LAK on r2SCAN geometries gives a Ga atom (neighbours O at 1.81, 1.81 and 1.89 Å; nearest metal Ga at 2.94 Å; 1.81 Å from the defect) with the most spin in its sphere at an O vacancy (charge +1; the missing O was bonded to 1 In and 2 Ga; nearest metals In at 1.8 Å, Ga at 1.8 Å, Ga at 2.8 Å, Ga at 3.2 Å and Zn at 3.6 Å) in underdense amorphous InGaZnO$_4$ of density 4.75 g/cm³ (remark: not checked against measurements; a learned potential made the glass; the isotropic part lacks core polarization; this form is never the stable one in HSE06) an isotropic ⁶⁹Ga hyperfine interaction A$_{iso}$ of 1242 MHz, a principal hyperfine parameter A$_{ii}$(⁶⁹Ga), smallest by absolute value of 1177 MHz, a ⁶⁹Ga hyperfine principal value (intermediate in magnitude) of 1180 MHz and a largest-magnitude principal component of the gallium-69 hyperfine interaction of 1369 MHz.
PBEsol on rescaled r2SCAN geometries gives a freestanding 1.78 nm thick membrane with (101) surface orientation, made of MoSi$_2$ (molybdenum disilicide) [I4/mmm] (18 atomic layers, Si termination top and bottom, bulk-truncated d$_{12}$(Si–Mo) = 0.99 Å) (remark: this method missed its lab check on elements' work functions) a work function Φ of 5.04 eV.
B3LYP-D4/C-PCM predicts that intermediate 1 for NH$_3$-assisted Si-N hydrolysis of Si(NH$_2$)$_3$-NH$_2$ (Si3N4 cluster model) in water (3 further explicit waters, etchant at 1 mol/L, associative path; at this point: adduct) has a Si–N(leaving group) distance of 1.877 angstrom, a Si-O bond length (entering group) of 1.841 angstrom and an angle between the newly bound group and the leaving group at the reaction center of 176 degrees.
rev-vdW-DF2 predicts that the elementary step C$_2$H$_2$* + * → CHC* + H* on Al$_3$Ta(110) with Al termination (remark: not checked against measurements) has a Δ$_r$E for separately adsorbed species of 0.60 eV.
r2SCAN+rVV10 predicts that a freestanding (110)-oriented Hf$_{0.5}$Zr$_{0.5}$O$_2$ thin film 8 cation layers thick, cut from the ferroelectric orthorhombic Pca2_1 phase (polar axis c, Hf and Zr in alternate planes, in-plane lattice relaxed, with areas as cut, bare) (remark: not checked against measurements) has a specific surface energy (mean of both faces) of 1.95 J m⁻², an energy with respect to the bulk monoclinic (P21/c) phase of 597.9 meV per cation, a total energy of the corresponding bulk phase relative to the bulk m-phase (P21/c) of 39.3 meV per cation and a magnitude of the vacuum-level step across the film of 0.00 eV.
LDA on r2SCAN+rVV10 geometries gives a freestanding (110)-oriented ZrO$_2$ thin film 8 cation layers thick, cut from the ferroelectric orthorhombic Pca2_1 phase (polar axis: c, surface substitution: one O by 2 F, substitutions per face: 1, cell area: 37 Å²) (remark: not checked against measurements) a specific surface energy (mean of both faces, relative to the crystal and free HF and H2O at 0 K) of 0.42 J m⁻², an energy with respect to the bulk monoclinic (P21/c) phase and isolated HF and H$_2$O molecules at 0 K of 161.8 meV per cation, a total energy of the corresponding bulk phase relative to the bulk m-phase (P21/c) of 40.1 meV per cation, a formation energy of the F-substituted slab from the clean slab and HF with loss of H$_2$O, per O replaced by 2 F (negative if favourable) of -3.023 eV and a magnitude of the vacuum-level step across the film of 0.00 eV.
PBE0-D3(BJ)/SMD//B3LYP-D4 predicts that the oxidative attack of HO$_2$⁻ on the Si–Si bond of the Si(SiH$_3$)$_2$(OH)–SiH$_3$ cluster model of Si in water (1 further explicit water, etchant at 1 mol/L, multistep oxidation) (remark: this method missed its lab check; the change with temperature is unreliable; with so few waters the separated reactants lie too high, so the etchant seems too reactive) has a common logarithm of the transition-state theory (TST) rate per bond per second in 1 molar etchant at 80 °C of 7.8.
B2GP-PLYP-D3(BJ)//ωB97X-D3(BJ) predicts that the gas-phase dissociative electron attachment e⁻ + NbO(OMe)3 → Nb(OMe)3⁻ + O (remark: not checked against measurements; spin-contaminated) has a 0 K thermochemical threshold energy of 7.99 eV.
RPBE//r2SCAN+rVV10 predicts that the removal of one surface atom as PH3(g) on H-adsorbed InP(110) (θ = 5.4 H/nm², initially adsorbate-free surface) (surface area of 1.47 nm² per cell) (remark: not checked against measurements; an upper bound) has a removal energy at the easiest site found, with any ligands taken from the surface of 0.48 eV.
HSE06 hybrid DFT gives w-AlN:B with B at 16.7% of cation sites, filling adjacent (0001) cation layers successively (Al$_{40}$B$_8$N$_{48}$ supercell, zero stress) (remark: the same calculation in r2SCAN+rVV10 missed its lab check) a thickness-mode electromechanical coupling coefficient kt² of 7.5 %.
r2SCAN meta-GGA predicts that an In atom (with a share of the trapped electrons; neighbours O at 2.08, 2.09 and 2.14 Å; nearest metal Zn at 2.77 Å; 1.24 Å from the defect) at an O vacancy (charge 0; the missing O was bonded to 3 In and 1 Zn; nearest metals In at 1.2 Å, Zn at 2.1 Å, In at 2.3 Å, In at 3.1 Å and In at 3.2 Å) in amorphous In-Zn-O with In:Zn = 1:2 (remark: not checked against measurements; a learned potential made the glass; the structure isn't a minimum in HSE06; with the core hole its sign may differ) has an In 1s XPS binding energy shift (initial-state approximation) referenced to the mean of all In sites in the defect-free film of 0.07 eV and an In 1s BE shift (initial state only, same atom, defective minus pristine) of 0.28 eV.
rev-vdW-DF2//r2SCAN+rVV10 predicts that the reaction As (adatom) + Ge (top layer) → As (top layer) + Ge (adatom) (incorporation of an adatom) on clean Ge-terminated Si(001)-(2×1) (A = 2.36 nm² per surface cell) (remark: not checked against measurements) has an E$_{inc}$ (negative = favorable) of -0.52 eV.
HSE06 ΔSCF on r2SCAN+rVV10 geometries predicts that a C atom (bonded to 2 H, C and N; one of 2 alike) of intact adsorbed trimethyl(pyrrolidino)silane on amorphous Al$_2$O$_3$ with a surface OH density of 7.2 nm⁻² (θ = 0.90 nm⁻²) (remark: its lab check passed, but had no case like this; one small patch, and a learned potential made the glass; the surface is metastable, as it has a lower form; a bond of the surface opens) has a C 1s binding energy (referenced to the vacuum level of the adsorbate-free surface, calibrated to one measured line) of 291.19 eV.
r2SCAN meta-GGA gives the N-for-O substitution in amorphous In-Ga oxide with 1 In to every 5 Ga (at an O site with original Ga–O bond lengths of 1.85, 1.90 and 1.91 Å) (remark: a learned potential made the glass; not checked against measurements, and a related check on crystals missed; the RPA puts such levels lower in energy; one site in one model) a charge-state transition level (+1/-1) under the CBM of 1.36 eV.
RPBE//r2SCAN+rVV10 predicts that the reaction H* + H* → H2(g) (recombinative desorption) at neighbouring atoms of two dimers in one row (Ge-H and Si-H) on Ge(001) 2×1 surface without co-adsorbates (A = 2.56 nm² per surface cell) (remark: r2SCAN+rVV10 missed its lab check on barriers) has a forward reaction barrier, E$_a$,fwd of 1.56 eV and a reverse barrier from the adsorbed products of 0.52 eV.
PBE0-D3(BJ) on r2SCAN+rVV10 geometries predicts that the reaction Nb-O + H2O → Nb-OH + H-O of one molecule with one Nb-O bond in Nb$_2$O$_5$ in the amorphous state (bond with min. E$_{TS}$ among those tested) (remark: barely checked against measurements; a learned potential made the glass; probably about 0.2 eV too low, to judge by coupled cluster on molecules; the search is unsure in glasses with a metal; the molecule may have easier ways to react; the attacked bond doesn't fully break) has a ΔE‡ relative to the molecule's lowest minimum beside the bond of 0.76 eV.
DFT (PBEsol) predicts that Mn diffusion along the coincidence interface of Cu(111) with N-terminated TiN(111) (matched at 4:3 surface cells, rotated by 30°, TiN strained by -2.4% and -2.4%) (remark: the same calculation in r2SCAN missed its lab check; an idealized interface) has a segregation energy, E$_{seg}$, with respect to the most stable bulk site in Cu (negative for attraction) of -0.79 eV.
r2SCAN meta-GGA gives the silicon-terminated (111) face of fluorite-structured NiSi$_2$ with 8.0 oxygen atoms per square nanometer added at random and subsequently annealed (sample mean, N = 2, first interlayer spacing as cut 0.78 Å to the next (Ni) layer, 151 Å² per surface cell) (remark: not checked against measurements) a share of surface-reflected electrons that conserve k∥ of 0.54 and an interband reflection probability of electrons of 0.37.
B2GP-PLYP-D3(BJ)//ωB97X-D3(BJ) gives the loss of CH$_2$F from CH$_2$FCF$_2$ to give CF$_2$ in the gas phase (parent molecule: 1,1,2-trifluoroethyl radical) (remark: not checked against measurements) a bond dissociation energy at 0 K of 2.44 eV.
r2SCAN+rVV10 predicts that Ru(acac)3 adsorbed on W(110), with half a layer of O in threefold hollows (2×1) (molecularly adsorbed at 0.59 per nm²) (remark: partly dissociated, with a bond stretched by over 18%) has a shortest bond length between an O atom of the adsorbate and an W atom of the surface of 2.14 angstrom, a shortest bond length between an Ru atom of the adsorbate and an O atom of the surface of 2.13 angstrom, a largest Ru-O bond length change upon adsorption of 1.987 angstrom, a largest C-O bond length change upon adsorption of 0.041 angstrom and a largest change in C–C bond distance upon adsorption of -0.014 angstrom.
HSE06-D3(BJ)//r2SCAN+rVV10 predicts that the reaction La* + PMe3(g) → La(PMe3)* at a top La atom (originally bonded to 8 Cl) on LaCl3(10-10) (1.96 nm² cell) (remark: not checked against measurements) has a ligand uptake energy (negative = exothermic) of -1.44 eV.
r2SCAN-D4//ωB97X-D3(BJ) predicts that the gas-phase ion-pair formation e⁻ + Fe(CO)3(CNMe) → Fe(CO)2(CNMe)⁻ + CO⁺ + e⁻ (CNMe: methyl isocyanide) (remark: not checked against measurements; the double hybrid and the other functionals disagree; a ground state's spin is unsure) has a 0 K thermochemical threshold energy of 13.97 eV.
ωB97M-V/SMD//B3LYP-D4 predicts that Si(OH)$_3$-NHSiH$_3$(aq) (starting structure, before any attack on the bond at the dash) has a Si(central)–N(leaving) Wiberg index of 0.78, a partial charge on the central Si from IAO population analysis of 1.91 e, an IAO partial charge of the leaving nitrogen atom of -1.22 e, an E$_{HOMO}$ of -9.897 eV and an energy of the lowest unoccupied molecular orbital (which may be diffuse) of 0.642 eV.
transition-state theory on rev-vdW-DF2//r2SCAN+rVV10 predicts that the reaction [C6H4N3]* + Ru(tmm)(CO)3 → [C6H4N3]Ru(tmm)(CO)2* + CO (Ru(tmm)(CO)3 = tricarbonyl(trimethylenemethane)ruthenium) at a full inhibitor layer of benzotriazole (bound by benzotriazole → C6H4N3* + ½ H2; 5.0 per nm²), less one molecule per cell, on bare TiN(100) (1.78 nm² cell, gas at 10 Pa) (remark: not checked against measurements; from a constrained structure, not a true saddle; the final products' energy is unknown; with estimated vibrations) has a log10 of the site-normalised net rate (s⁻¹) at 150 °C, parallel reactions not considered of -61.2, a log10 of the site-normalised net rate (s⁻¹) at 250 °C, parallel reactions not considered of -50.0 and a log10 of the site-normalised net rate (s⁻¹) at 350 °C, parallel reactions not considered of -42.3.
rev-vdW-DF2 predicts that the Al/Sc-terminated (111) face of Al$_3$Sc with one tungsten atom substituted at a top-layer aluminum site (remark: this method missed its lab check on pure metals) has a substitution energy of W for Al relative to bulk W and bulk Al of 2.35 eV and an energy of segregation from the corresponding site 4.9 Å deep to this site (negative if favorable) of 0.86 eV.
transition-state theory with Eckart tunneling on PW6B95-D3(BJ)//ωB97X-D3(BJ) gives the exchange reaction RhCl3(g) + Al(C2H5)3(g) → Rh(C2H5)Cl2(g) + Al(C2H5)2Cl(g) (remark: not checked against measurements; in ωB97M-V at 300 °C it's limited by collisions, so only an upper bound; a ground state's spin is unsure; overstated, as the saddle lies below the reactants; the pair may be trapped as a complex) a log₁₀ of the second-order rate constant (cm³ molecule⁻¹ s⁻¹) in the infinite-pressure limit at 100 °C of -9.6, a log₁₀ of the second-order rate constant (cm³ molecule⁻¹ s⁻¹) in the infinite-pressure limit at 200 °C of -9.5, a log₁₀ of the second-order rate constant (cm³ molecule⁻¹ s⁻¹) in the infinite-pressure limit at 300 °C of -9.5 and a log₁₀ of the second-order rate constant (cm³ molecule⁻¹ s⁻¹) in the infinite-pressure limit at 400 °C of -9.5.
LAK gives LaNi$_2$Sn$_2$ [P4/nmm] (r2SCAN-relaxed structure) a ballistic conductance per unit area across the (001) plane of 0.449 ×10¹⁵ S/m², a ballistic conductance per unit area across the (100) plane of 0.594 ×10¹⁵ S/m², a ballistic conductance per unit area across the (110) plane of 0.607 ×10¹⁵ S/m², a ballistic conductance per unit area across the (101) plane of 0.591 ×10¹⁵ S/m² and a ballistic conductance per unit area across the (111) plane of 0.600 ×10¹⁵ S/m².
ωB97M-V//ωB97X-D3(BJ) predicts that the gas-phase dissociative ionization e⁻ + Si(OMe)2(OiPr) → Si(OMe)(OiPr) + OCH3⁺ (rearranged) + 2 e⁻ (remark: not checked against measurements) has a 0 K thermochemical threshold energy of 9.79 eV.
ωB97M-V//ωB97X-D3(BJ) gives the gas-phase dissociative electron attachment e⁻ + Ir(CO)(PH3) → Ir(CO)⁻ + PH3 (remark: not checked against measurements; unsure, as CCSD(T) disagrees; includes a large, rough spin-orbit shift) a 0 K thermochemical threshold energy of 0.88 eV.
r2SCAN meta-GGA gives wurtzite Al$_{0.67}$Sc$_{0.33}$N alloyed with Y at 8.33% of the cation sites (film orientation (0001), -1% biaxial strain, single quasi-random Al$_{28}$Sc$_{16}$Y$_4$N$_{48}$ supercell, mono-domain) (remark: the same calculation in r2SCAN+rVV10 missed its lab check) a substrate-clamped piezoelectric constant d$_{33}$,f in the out-of-plane direction of 10.09 pm/V.
ωB97M-V/C-PCM//B3LYP-D4 gives the aqueous scission of the silicon–germanium bond in Si(GeH$_3$)(OH)$_2$-GeH$_3$ (a molecular model for SiGe) by HF in the presence of H$_3$O⁺ (microsolvated by 3 additional H2O, c(preassociated etchant) = 1 mol/L, associative path) (remark: this method missed its lab check) a Gibbs free energy of the reactant complex relative to the separated reactants at 25 °C of 19.7 kJ mol⁻¹, a G(TS1) − G(separated reactants) for Si–F bond formation with H transfer at 25 °C of 73.1 kJ mol⁻¹, a ΔG(INT1, adduct) at 25 °C relative to separated reactants of 76.1 kJ mol⁻¹, a free energy of the second transition state (Si–Ge bond breaking) relative to the isolated reactants at 25 °C of 94.5 kJ mol⁻¹, a G$_{rel}$ of intermediate 2 after bond scission and attachment of a new group to the center (25 °C, reference: separated reactants) of 83.4 kJ mol⁻¹ and a ΔG(separated reactants → product complex) at 25 °C of -95.1 kJ mol⁻¹.
r2SCAN meta-GGA gives hexagonal magnesium diboride a lattice parameter a of 3.0684 angstrom and a c lattice constant of 3.5112 angstrom. When it is measured, a = 3.086, c = 3.521 Å (hexagonal, P6/mmm, powder, 300 K, diffraction).